trigonal PbSi5C4Ge2 [P3m1]
functional: hybrid DFT (HSE06)
ΔH_f: 0.48 eV per atom

tetragonal K2SbO3F [I4mm]
functional: DFT (PBEsol)
ΔH_f: -1.87 eV per atom

orthorhombic ZrAlSb2 (zirconium aluminum antimonide) [Amm2]
functional: PET-OMat-S (machine-learned potential)
ΔH_f: -0.43 eV per atom

orthorhombic TiPdGeSi [Pmn2_1]
functional: optPBE-vdW
ΔH_f: -0.38 eV per atom

trigonal Ti2Hf3WC3 (titanium hafnium tungsten carbide) [P3m1]
functional: SOGGA
ΔH_f: -0.56 eV per atom

orthorhombic ordered Sr0.75Ca0.25S [Cmmm]
functional: DFT (PBEsol)
ΔH_f: -2.21 eV per atom

TiFeO3 [R3c]
functional: DFT (r2SCAN)
ΔH_f: -2.53 eV per atom
experimental value: TiFeO3 (ilmenite, R-3): formation enthalpy -288.5 kcal/mol

orthorhombic Rh-Pt compound Rh3Pt [Cmmm]
functional: DFT (PBEsol)
ΔH_f: -0.01 eV per atom

tetragonal K3O4F [I4/mmm]
functional: hybrid DFT (HSE06)
ΔH_f: -1.04 eV per atom

tetragonal scandium niobate [I4_1/amd]
functional: DFT (r2SCAN)
ΔH_f: -3.23 eV per atom

monoclinic WTiSi2 (tungsten titanium silicide) [P2_1/m]
functional: DFT (r2SCAN)
ΔH_f: -0.39 eV per atom

tetragonal MgInAlTe4 (magnesium indium aluminum telluride) [I-4]
functional: DFT (r2SCAN)
ΔH_f: -0.68 eV per atom

trigonal Pt-Cu-Al compound PtCuAl [P-3m1]
functional: r2SCAN-L
ΔH_f: -0.62 eV per atom

hexagonal Ti6ZnSb2 (titanium zinc antimonide) [P-62m]
functional: optB86b-vdW
ΔH_f: -0.37 eV per atom

trigonal divanadium carbide [P-31m]
functional: PET-OMAD-S (machine-learned potential)
ΔH_f: -0.55 eV per atom
experimental value: V2C (phase not stated): formation enthalpy -0.504 eV/atom (298 K)

orthorhombic perovskite potassium niobate
functional: RPA@r2SCAN
remark: doubtful: it includes the strain energy of another functional's geometry
ΔH_f: -2.69 eV per atom
experimental value: formation enthalpy -1336 kJ/mol (orthorhombic perovskite, powder, 298 K, oxide melt solution calorimetry with thermochemical cycle)

BaLaAu2Zn2 [P-3m1]
functional: mBEEF
ΔH_f: -0.72 eV per atom

trigonal Sr2CaMg6N6 (strontium calcium magnesium nitride) [P-31m]
functional: DFT-LDA
remark: doubtful: it includes the strain energy of another functional's geometry
ΔH_f: -1.03 eV per atom

trigonal Y2HfAs3 (yttrium hafnium arsenide) [P-3m1]
functional: hybrid DFT (HSE06)
ΔH_f: -1.59 eV per atom

tetragonal PdNiGe (palladium nickel germanide) [P4/nmm]
functional: hybrid DFT (HSE06)
remark: doubtful: it includes the strain energy of another functional's geometry
ΔH_f: -0.58 eV per atom

tetragonal ordered NiS0.5Te0.5 [P-4m2]
functional: DFT (PBEsol)
ΔH_f: -0.26 eV per atom

trigonal ordered Ba0.5Sr0.5AlGaO4 [P-3]
functional: DFT (r2SCAN)
ΔH_f: -2.89 eV per atom

orthorhombic Ru-Cu compound RuCu3 [Pmmm]
functional: rSCAN
remark: doubtful: it includes the strain energy of another functional's geometry
ΔH_f: 0.22 eV per atom

LaAuTe2 [Pnnm]
functional: hybrid DFT (HSE06)
ΔH_f: -1.15 eV per atom

monoclinic Mn-Sn-Ni compound MnSnNi10 [C2/m]
functional: DFT-LDA
remark: doubtful: it includes the strain energy of another functional's geometry
ΔH_f: -0.01 eV per atom

monoclinic Ag2NaInI4 (silver sodium indium iodide) [P2/m]
functional: r2SCAN+SOC
remark: doubtful: it includes the strain energy of another functional's geometry
ΔH_f: -0.71 eV per atom

defect chalcopyrite cadmium thioaluminate [I-4]
functional: WC
remark: doubtful: it includes the strain energy of another functional's geometry
ΔH_f: -0.98 eV per atom

rhombohedral Ca-La-Ir compound CaLa2Ir [R-3m]
functional: optB88-vdW
remark: doubtful: it includes the strain energy of another functional's geometry
ΔH_f: -0.46 eV per atom

hexagonal WPtMo2S8 (tungsten platinum molybdenum sulfide) [P-6m2]
functional: MACE-MPA-0 (machine-learned potential)
remark: doubtful: it includes the strain energy of another functional's geometry
ΔH_f: -0.59 eV per atom

hexagonal Be-Zr compound Be5Zr [P6/mmm]
functional: PET-OMAD-S (machine-learned potential)
ΔH_f: -0.25 eV per atom

monoclinic Li2CdGeS3Se [Cm]
functional: DFT (PBEsol)
ΔH_f: -0.83 eV per atom

rhombohedral CaRhF6 (calcium rhodium fluoride) [R-3]
functional: DFT (r2SCAN)
ΔH_f: -2.67 eV per atom